Calculated properties

According to MACE-MPA-0 (machine-learned potential), AuCuCs2Cl6 (I4/mmm) has a bulk modulus B of 14 GPa.
According to SevenNet-0 (machine-learned potential), AlB2P2As (Imm2) (at 2.5 GPa) (remark: doubtful: it relaxed to a cell whose proportions differ from the given one's by over 8%) has an average volume per atom of 14.6 Å³/atom.
According to HSE06 hybrid DFT, CaLaIn4 (Imm2) (-1% uniaxial strain along [100]) has a theoretical E_gap of 0.00 eV.
According to r2SCAN meta-GGA, Sr4SSe3 (Cmmm) (on the lattice of Ba4SSe3) has a theoretical E_gap of 2.95 eV.
According to r2SCAN+D3(BJ), TlSiS3 (P-31m) (+1% biaxial strain in the (0001) plane) has a softest optical mode frequency at q = 0 (negative if unstable) of 28.48 1/cm.
According to HSE06 hybrid DFT, SnMn3N antiperovskite has an electronic DOS in a window of about ±0.4 eV centered on the Fermi energy of 0.323 states/eV per atom, a DOS spin polarization near EF of 38.20 % and a largest on-site spin moment of 4.217 μ_B. As measured, it has an ordered moment of 2.5 μB (powder, for Mn, 250 K, neutron diffraction).
According to SCAN+rVV10, GaZrSc2C (P4/mmm) has a formation enthalpy of -0.76 eV per atom.
At the PBEsol+D3(BJ) level, Mg3BeSe4 (I-42m) shows an average volume per atom of 22.8 Å³/atom.
According to HLE17, HfCo2Si2 (I4/mmm) (+2% biaxial strain in the (110) plane) has an electronic DOS in a window of about ±0.2 eV centered on the Fermi energy of 0.563 states/eV per atom.
According to DFT-LDA, CaZn5As4 (P-3m1) has an average volume per atom of 18.4 Å³/atom.
According to DFT-LDA, Al4NP3 (Amm2) has an average volume per atom of 17.2 Å³/atom.
According to r2SCAN+rVV10, Pb2AcNaSe4 (I4/mmm) has a formation enthalpy of -1.35 eV per atom.
According to AM05, Ag2Pt2La (Fmmm) has an electronic DOS in a window of about ±0.4 eV centered on the Fermi energy of 0.395 states/eV per atom.
According to r2SCAN meta-GGA, epsilon-FeSi-type nickel monosilicide (+2.4% uniaxial strain along [111]) has an average volume per atom of 11.2 Å³/atom. In experiments on unstrained NiSi (Pnma), the volume is 12.10 Å³/atom (diffraction).
At the AM05+U level, ZnSc2O4 (R3m) shows an average high-frequency dielectric constant of 4.394, a direction-averaged n(0) of 2.096 and a ne − no of -0.053.
According to BEEF-vdW, Na2RbP (R-3m) (remark: doubtful: the gap is so narrow that the bands may be crossed or inverted) has a theoretical E_gap of 0.09 eV.
According to r2SCAN meta-GGA, K6Hg3O (C2/m) has an electronic DOS in a window of about ±0.2 eV centered on the Fermi energy of 0.540 states/eV per atom.
According to MS-B86bl, AlAgSiSe4 (I-4) (+1% uniaxial strain along [001]) has an average volume per atom of 25.5 Å³/atom.
According to r2SCAN meta-GGA, NbY2KO6 (R3) (remark: without LO-TO splitting) has a top zone-centre optical mode of 692 1/cm.
According to r2SCAN meta-GGA, TiSiC2 (P-4m2) (-2% uniaxial strain along [001]) has a ΔE vs. the undeformed cell of 3.339 meV/atom and a longitudinal stress in uniaxial tension (+) or compression (−) of -4.382 GPa.
According to HSE06 hybrid DFT, NiPdSi (P4/nmm) (on the lattice of PdNiGe) has an electronic DOS in a window of about ±0.2 eV centered on the Fermi energy of 0.120 states/eV per atom.
According to PET-OMat-S (machine-learned potential), GaV2C MAX phase (+1.2% uniaxial strain along [11-20]) has a softest optical mode frequency at q = 0 (negative if unstable) of 100.9 1/cm.
According to PET-MAD-S 1.6 (machine-learned potential), KCsC8N6 (Cm) has an average volume per atom of 20.2 Å³/atom.
According to PET-OMat-S (machine-learned potential), Y2Co2SiGe (Imma) has a formation enthalpy of -0.71 eV per atom.